At the PBE+D3(BJ) level, a sheet of Bi2Sb4Te9 (Cm) (2 layers) (remark: doubtful) shows an electron affinity of 4.3 eV.
At the r2SCAN+D4 level, the (11-20) surface plane of ordered Hg0.5Zn0.5Te (R3m) (11.1 Å thick film) shows an electron affinity of 4.0 eV.
According to MS2, Bi substituting for Sb (site 1 of 2) in a sheet of GeSb2Te4 (1 in 8) (remark: doubtful) has an electron affinity of 4.3 eV.
According to PBEsol, the (010) surface plane of As2STe2 (Cm) (3.9 Å thick film) has an electron affinity of 4.1 eV.
At the vdW-DF-cx level, a sheet of BiSbBr6 (C2) (1 layer) shows an electron affinity of 4.3 eV.
At the LDA level, the (0001) surface plane of TiGe (P6_3/mmc) (7.6 Å thick film) shows an electron affinity of 4.6 eV.
At the HSE06@PBE level, the (010) surface plane of ordered Sn0.5Ge0.5S (Cm) (7.7 Å thick film) shows an electron affinity of 3.7 eV.
At the LDA level, a two-dimensional crystal of beta-GaSe (P6_3/mmc) (3 ML) shows an electron affinity of 4.4 eV. Measurements on GaSe (phase not stated) find an electron affinity of 3.35 eV.
According to r²SCAN, a two-dimensional crystal of ordered Hf0.5Zr0.5S1.25Se0.75 has an electron affinity of 5.2 eV.
At the SCAN level, the (11-20) surface plane of YAlO3 (R-3c) (10.6 Å thick film) shows an electron affinity of 2.2 eV.
According to vdW-DF-cx, a two-dimensional crystal of alpha-PtO2 (P6_3mc) (thickness 1 layer) has an electron affinity of 5.4 eV.
At the LDA level, a sheet of 2H-WS2 (P63/mmc) (1 layer) shows an electron affinity of 3.9 eV. When WS2 (R3m) is measured, the electron affinity is 3.62 eV (film, 1 layer, inverse photoemission with UPS).